DFT results

[PET-MAD-S 1.6 (machine-learned potential)] SnGe7Pb4 [Cm]: formation energy per atom = 0.21 eV per atom
[r²SCAN] Al3B5N8 [Pm]: computed energy gap = 1.79 eV
[r²SCAN] Ga2Al3BN6 [Cm]: CBM effective mass = 0.32 m0
[LDA] ZnS [P6_3/mmc]: volume per atom = 15.6 Å³/atom [expt.: ZnS (10-layer polytype, P63mc): volume 19.76 Å³/atom (diffraction)]
[LDA] anatase-type ZrO2 [I41/amd], -2% biaxial strain in the (110) plane (remark: doubtful): directional harmonic mean hole mass ⟨1/mh*⟩⁻¹ = 1.645 m0
[CHGNet 0.3.0 (machine-learned potential)] Ta2O5 [Pmmn], +2.25% biaxial strain in the (010) plane: energy relative to the unstrained structure = 10.96 meV per atom, avg. in-plane stress (+ = tension) = 4.880 GPa
[HSEsol] AgScO2 [P6_3/mmc]: computed minimum direct band gap = 4.151 eV
[LDA] CsTlCl3 [Fm-3m], +1% uniaxial strain along [110]: volume per atom = 31.9 Å³/atom
[GGA-PBE] CoRuAl2 [P4/mmm], -1.5% uniaxial strain along [001]: computed energy gap = 0.00 eV
[vdW-DF-C09] ordered TaAs0.5P0.5 [Imm2], -2% biaxial strain in the (001) plane: volume per atom = 16.1 Å³/atom
[GGA-PBEsol] Ga6P4SbAs [Cm]: density ρ = 4.707 g/cc, average nearest-neighbor distance ⟨dNN⟩ = 2.381 Å, a = 6.835 Å, lattice parameter b = 11.84 Å, c = 6.834 Å, β (conventional cell) = 109.5 °
[BLYP] Bi2RuAlO6 [P4/mmm]: net magnetic moment μ = 0.11 Bohr magnetons per atom
[PET-OMat-S (machine-learned potential)] InGa2N3 [Cm], -1.5% biaxial strain in the (001) plane: energy relative to the unstrained structure = 6.155 meV per atom, avg. in-plane stress (+ = tension) = -5.098 GPa
[PBE+D4] LiPF6 [R-3], +2% biaxial strain in the (0001) plane: energy relative to the unstrained structure = 0.012 meV per atom, avg. in-plane stress (+ = tension) = 0.628 GPa
[HSE06] YFeO3 [R-3]: computed minimum direct band gap = 3.490 eV, largest local spin magnetic moment μ_spin = 4.134 μ_B [expt.: YFeO3 (Pnma): band gap 2.6 eV (n-type electrode)]
[r²SCAN] Ba3SnTi2O9 [P4/mmm]: volume per atom = 13.2 Å³/atom